First-principles data

[BLYP] Sm-type elemental lithium: DOS within ~0.2 eV of EF = 0.491 states/eV per atom, mean carrier speed at the Fermi energy = 7.653 10⁵ m/s
[PET-MAD-S 1.6 (machine-learned potential)] VWCN (Pmn2₁, orthorhombic): wavenumber of the lowest-lying optical phonon at the Brillouin zone centre (negative if imaginary) = 165.7 1/cm
[LDA] Nb₂WVS₈ (P3m1, trigonal): DOS within ~0.4 eV of EF = 0.538 states/eV per atom, spin polarization P close to the Fermi level = -3.36 %, largest local spin magnetic moment μ_spin = 0.355 μ_B
[PBE] wurtzite ZnTe (P63mc): G_VRH = 21.99 GPa, aggregate Young's modulus Y (VRH) = 56.31 GPa, single-crystal elastic constant C11 = 74.04 GPa, single-crystal elastic constant C12 = 30.89 GPa, single-crystal elastic constant C13 = 21.86 GPa [measured: ZnTe (F-43m): shear modulus 23.4 GPa, Young's modulus 61.3 GPa (bulk sample, nanoindentation)]
[HSE06@PBE] BiAsO4 (I41/a): calculated band gap Eg = 4.1 eV
[PBEsol] TaVO₅ (P2₁/m, monoclinic), -1% uniaxial strain along [100] (remark: doubtful): CBM effective mass = 4.63 mₑ
[PBEsol] Y₂Sc₄InN₇ (I4mm, tetragonal): incompressibility = 185 GPa
[PBE] Mg2ZnO3 (I4/mmm), -0.75% biaxial strain in the (001) plane: strain energy = 1.153 meV per atom, mean in-plane stress σ∥ (positive = tensile) = -2.047 GPa
[PET-MAD-S 1.6 (machine-learned potential)] δ′-dititanium nitride, -1% biaxial strain in the (100) plane: strain energy = 3.190 meV per atom, mean in-plane stress σ∥ (positive = tensile) = -4.038 GPa
[LDA] SnTe (Cmcm), -0.5% uniaxial strain along [100] (remark: doubtful): DOS within ~0.2 eV of EF = 0.031 states/eV per atom
[PET-OMat-S (machine-learned potential)] GeTi3O8 (P2/m): average volume per atom = 10 Å3/atom
[LDA] TiHf₂NbO₈ (Cmm2, orthorhombic), +3% shear strain between [001] and [100]: mean nearest-neighbour distance = 1.993 Å, shortest Nb–neighbor distance in the first coordination shell = 1.970 Å, longest Nb bond length in the first coordination shell = 2.026 Å
[PBEsol] KBe2BO3F2 (R32), at 20 GPa (remark: without LO-TO splitting): ω_max(Γ) = 1323 1/cm
[PBE+U] MnNbF₇ (P2₁/m, monoclinic): total magnetic moment per atom = 0.6 μ_B/atom
[PBEsol+D3] RbPb₂I₅ (I4/mcm, tetragonal), at 6 GPa: orientationally averaged effective hole mass (harmonic average) = 0.498 mₑ
[GFN1-xTB (tight binding)] NbWS₄ (Cm, monoclinic), -1% biaxial strain in the (100) plane: average volume per atom = 16 Å3/atom
[PET-OMat-S (machine-learned potential)] VNiGe₂Si₂ (F222, orthorhombic): formation enthalpy = 0.0 eV/atom
[WC] ordered AlP₀.₂₅As₀.₂₅Sb₀.₅ (I4̄, tetragonal): formation enthalpy = -0.3 eV/atom
[rev-vdW-DF2] ordered In₀.₅Sc₀.₅N (R3m, rhombohedral): CBM effective mass = 0.18 mₑ
[PBEsol+U] Ba₂SrTi₃O₉ (P4mm, tetragonal): calculated lowest direct band-gap energy E_dir = 2.631 eV
[LDA] ordered CsBr₀.₅I₀.₅ (P4/mmm, tetragonal) (remark: without LO-TO splitting): ω_max(Γ) = 93 1/cm
[r²SCAN+D3(BJ)] Cs₄CdAsP (R3m, rhombohedral): formation enthalpy = -0.5 eV/atom
[r2SCAN] ZrMo₃N₄ (P3̄m1, trigonal), at 12 GPa: unit-cell parameter a = 2.863 Å, lattice parameter c = 11.42 Å, volumetric mass density = 8.914 g/cm3, mean nearest-neighbour distance = 2.161 Å, shortest Mo–neighbor distance in the first coordination shell = 2.138 Å, longest Mo bond length in the first coordination shell = 2.175 Å
[r2SCAN] Fe2Se3O9 (P63/m) (remark: not the ground state): average volume per atom = 14 Å3/atom [measured: volume 14.04 Å³/atom (293 K, diffraction)]
[PBEsol] InGaAlN₃ (Cm, monoclinic) (remark: without LO-TO splitting): ω_max(Γ) = 690 1/cm
[PBEsol] TiPdNi₂Si₄ (Pm, monoclinic), +5.4% shear strain between [001] and [010]: calculated band gap Eg = 0.0 eV
[PBEsol] Hf₂Co₁₂P₇ (P6̄, hexagonal), spins ferromagnetic: total magnetic moment per atom = 0.2 μ_B/atom
[r2SCAN] La₂ScTiO₆ (Fm3̄m, cubic): volumetric mass density = 6.075 g/cm3, mean nearest-neighbour distance = 2.137 Å, unit-cell parameter a = 7.991 Å, average Ti-site bond length (6 nearest neighbors) = 1.953 Å
[PBE] rock-salt NaBr (Fm-3m), +0.75% biaxial strain in the (111) plane: calculated band gap Eg = 4.0 eV [measured: unstrained NaBr (NaCl structure, Fm-3m): band gap 7.5 eV]
[rev-vdW-DF2] ordered NbS₁.₅Se₀.₅ (P3m1, trigonal): average volume per atom = 20 Å3/atom
[PBEsol] ordered PbHf₀.₅Zr₀.₅O₃ (P4/mmm, tetragonal): average volume per atom = 14 Å3/atom
[Stillinger-Weber (force field)] WSeTe, sheet, +1.5% biaxial strain in its plane: wavenumber of the lowest-lying optical phonon at the Brillouin zone centre (negative if imaginary) = 130.3 1/cm